- AlB2-type YB2 (space group P6/mmm): PBE a-axis lattice constant 3.294 Å, lattice parameter c 3.862 Å; vs experiment: a = 3.304, c = 3.846 Å (diffraction)
- xenotime YPO4: LAK a-axis lattice constant 6.931 Å, lattice parameter c 6.062 Å; vs experiment: a = 6.885, c = 5.982 Å
- vacancy-ordered double perovskite Cs2SnI6: r2SCAN+rVV10 a-axis lattice constant 11.613 Å; vs experiment: a = 11.628 Å (cubic, powder, 298 K, XRD Rietveld refinement)
- Heusler Ru2TiSn (space group Fm-3m): B3LYP a-axis lattice constant 6.302 Å